Computed values

Crystal & Space group & System & Method & Result & measured \\
\hline
Ta3AlC2 & No. 194 & -2% uniaxial strain along [1-100] & DFT-PBE & cell length a 3.058 Å; c 19.38 Å; volumetric mass density 12.42 g cm⁻³; average nearest-neighbour interatomic distance 2.295 Å; d_min(C–first shell) 2.176 Å; longest C–X distance (X = first-shell neighbor) 2.220 Å & unstrained Ta3AlC2 (P63/mmc): a = 3.09, c = 19.135 Å (293 K, diffraction), density 12.2 g/cm³ (theoretical density from lattice parameters) \\
KLiTe & No. 129 & -1.5% biaxial strain in the (001) plane & DFT-PBEsol & cell length a 4.706 Å; c 7.760 Å; volumetric mass density 3.355 g cm⁻³; average nearest-neighbour interatomic distance 3.046 Å; d_min(Li–first shell) 2.821 Å; longest Li–X distance (X = first-shell neighbor) 2.821 Å & unstrained KLiTe (P4/nmm): a = 4.839 Å (Guinier X-ray powder diffraction) \\